DFT results

scandium oxyiodide (ScOI) [C2/m] (-1% equibiaxial strain in (100)) was studied in r2SCANh, where its calculated band-gap energy equals 2.97 eV.

Within DFT (PBEsol), Li$_2$MnTeO$_6$ [R3] (parallel (FM) spin order) is found to have a total magnetic moment per atom of 0.30 μB per atom.

Within HISS, CaCrIrGe$_2$ [I$\bar{4}$m2] is found to have a N(E) within ~0.2 eV of E$_F$ of 0.228 states/eV per atom, a near-E$_F$ spin polarization of -10.48 % and a maximum atom-resolved spin moment of 3.458 Bohr magnetons.

cuprous ferrite (CuFeO$_2$) [C2/m] (+2.4% equibiaxial strain in (001)) was studied in DFT (PBEsol), where its volume per atom equals 11.3 Å3/atom. Measurements on unstrained CuFeO2 (R-3m) find a volume of 11.41 Å³/atom (diffraction).

RbCuGe2 [P42/mmc] was studied in BEEF-vdW, where its volume per atom equals 49.3 Å3/atom.

Within r2SCAN meta-GGA, GeFe$_2$O$_4$ [Fd$\bar{3}$m] is found to have a volume per atom of 10.5 Å3/atom. When it is measured, the volume is 10.63 Å³/atom (diffraction).

Sc$_4$Sb$_3$Se [Cmmm] (+1% biaxial strain parallel to (001), zero out-of-plane strain) was studied in DFT (PBEsol), where its calculated band-gap energy equals 0.00 eV.

Within DFT (PBEsol), LaYSbBi [R3m] is found to have a lowest q = 0 optical phonon frequency ν$_{opt}$ (minus sign if imaginary) of 94.99 cm-1.

Within rev-vdW-DF2, Hf4SnS9Se [P3m1] (at 8 GPa) is found to have a volume per atom of 19.5 Å3/atom.

Sc$_8$FeCu$_2$ [C2/m] was studied in DFT (PBEsol), where its heat of formation equals -0.15 eV/atom.

C20H13Br2P [P-1] was studied in r2SCAN+D3(BJ) (remark: doubtful: the cell isn't fully relaxed), where its hole effective mass (harmonic mean over directions) equals 6.111 m0.

Within DFT (PBEsol), In$_5$AsSb$_4$ [R3m] (+3% equibiaxial strain in (0001)) is found to have a calculated band-gap energy of 0.00 eV.

Within HSE06 hybrid DFT, Cd$_3$Sn$_2$Se$_2$Te$_3$ [C2/m] (in the Pb$_3$Sn$_2$Se$_2$Te$_3$ lattice) (remark: doubtful) is found to have a calculated direct band gap of 0.952 eV.

Within Stillinger-Weber (force field), a sheet of WMoS$_3$Te (isotropic in-plane strain of +1.6%) is found to have a strain energy E$_s$ of 5.886 meV atom⁻¹ and an average in-plane stress (tensile positive) of 1.878 N/m.

Within TM, Mo4GaTe4Se4 [F-43m] (+1.5% biaxial strain in the (001) plane, other dimensions held) is found to have a calculated band-gap energy of 0.00 eV.

MoAu$_5$ [P2/m] (+1.6% equibiaxial strain in (001)) was studied in DFT (PBEsol), where its longest Mo–neighbour distance in the first coordination sphere equals 2.985 Å and its ε$_{zz}$ (z normal to the (001) plane) equals -2.580 %.